Calculated properties

KSbCl4 (No. 13) was studied in DD-r²SCANH with spin-orbit coupling, where its offset of the lowest direct gap above the band gap computed with DD-r²SCANH equals 0.17 eV.

BaSrO2 (No. 166) was studied in HSE06, where its calculated E_g^dir equals 4.01 eV, its calculated E_g^SOC equals 3.95 eV, its ρ equals 5.59 g cm⁻³ and its signed distance to the hull of all other phases (positive above) equals 23 meV atom⁻¹.

Within PBEsol, Zr6As2O (No. 12) is found to have a K_0 of 146 GPa.

Within LDA, B1 LaSb is found to have a magnetic moment of 0.00 μB per atom.

Within r²SCAN+rVV10, BaCa2Au4 (No. 71) is found to have an elongation of the equilibrium crystal shape of 1.02, a flatness of the equilibrium crystal shape of 1.062, a mean specific surface energy of the Wulff polyhedron of 0.79 J/m^2, a 5 nm particle formation energy of -0.628 eV per atom and a sphericity Ψ of the equilibrium particle shape of 0.93.

Within r²SCAN+rVV10, Ag8Sn3WTe4S8 (No. 8) is found to have a K_0 of 37 GPa.

Within r2SCAN, Zr3O (No. 155) is found to have a formation energy from the elements of -1.52 eV per atom.

Within r²SCAN+rVV10, the (110) HfTi2O6 surface (No. 12) (remark: perhaps lowered by a distortion) is found to have an E_surf of 1.09 J/m^2.

Ba2Si3O8 (No. 4) was studied in r2SCAN, where its separation between the STH level and the top of the valence band equals 2.63 eV and its E_ST(h⁺) equals 1.182 eV.

Within the study of adsorption in HSE06+D4 (starting from r²SCAN+rVV10's structures), the (010) surface of Cu2ZnIn2S5 (Cm) is found to have a CO adsorption energy (HSE06+D4) of -0.64 eV.

Within r2SCAN, a dilute Pt solute in Ti2GeSi3 (Pmmn) is found to have a dissolution energy of platinum of -1.17 eV, a solution enthalpy ΔH_sol of Pt at the solid solubility limit of 0.45 eV and a Pt-induced volume change per dopant atom of 1.3 Å^3.

Within r2SCAN, LiTi7Al24 (P4/mmm) is found to have a formation energy from the elements of -0.38 eV per atom.

A V_{N}^{×} center in Sc3Hf2N4 (No. 12) (N-rich growth conditions) was studied in r2SCAN, where its formation energy E_f equals 4.55 eV.

Experiment gives SrV6O11 (P63/mmc) a volume of 10.70 Å³/atom (diffraction). SrV6O11 (No. 40) was studied in r²SCAN+U, where its mean atomic volume equals 10.6 Å³ per atom.

Within r2SCAN, Ra3CaO4 (No. 12) is found to have a K_0 of 66 GPa.

Y3InTe2 (No. 71) was studied in r²SCAN+rVV10, where its magnetic moment equals 0.00 μB per atom.

CaNb2O6 (No. 14) was studied in r2SCAN, where its modulus of rigidity equals 66 GPa and its modulus of elasticity equals 169 GPa.

Within r²SCAN+rVV10, the (10-14) KErTe2 surface (No. 166) is found to have an E_surf of 0.41 J/m^2.

Within r2SCAN, a Cl_{i} center in Zr5O2N (No. 15) is found to have a net cell magnetic moment change ΔM for one added Cl atom of 0.00 Bohr magnetons.

InAl2P3 (No. 9) was studied in DD-RSH-CAM with spin-orbit coupling, where its calculated bandgap equals 2.43 eV.

the (101) In5Bi3 surface (No. 140) was studied in RPBE, where its E_surf equals 0.15 J/m^2.

In experiments on CaCuO2 (P4/mmm), the band gap is 1.5 eV. Within r²SCANh, infinite-layer CaCuO2 is found to have a calculated bandgap of 1.64 eV.

Within r²SCAN+U, scaled to measurement, ZnSiO3 (No. 67) is found to have a Mn²⁺ emission energy (r2SCAN+U) of 2.04 eV.

Within the RPA on formation and cohesion (on r²SCAN's orbitals), Zr2TiN2 (C2/m) is found to have an atomisation energy per atom within the random phase approximation (RPA) of 6.73 eV per atom.

Within HSE06, Sr5La6Nb4O24 (No. 15) is found to have a formation energy from the elements of -3.22 eV per atom.

Within r2SCAN, the (001) Ba2W2N5 surface (No. 14) is found to have an electron work function of 2.76 eV.

A V_{La}^{×} center in LaHfPt (No. 139) was studied in r2SCAN, where its vacancy-induced Δμ_tot equals 0.00 Bohr magnetons.

Within r2SCAN, GdRhIn5 (P4/mmm) is found to have a formation energy from the elements of -0.54 eV per atom.

Within r²SCAN+rVV10, Ba4SnS5 (I4/m) is found to have a formation energy from the elements of -2.02 eV per atom.

Measurements on Sr2ZnGe2O7 (P-421m) find a volume of 14.75 Å³/atom (diffraction). Within r²SCAN+rVV10, melilite-type Sr2ZnGe2O7 is found to have a mean atomic volume of 14.6 Å³ per atom.

Within r2SCAN, Nb5S8 (No. 194) is found to have a magnetic moment of 0.11 μB per atom.

ZrAu (No. 123) was studied in r²SCAN+rVV10, where its maximum on-site magnetic moment equals 0.36 Bohr magnetons, its spontaneous magnetization equals 0.00 T, its Fermi-level spin polarization magnitude equals 0.00 % and its energy by which FM order is favored over the best competing order equals -8 meV per magnetic atom.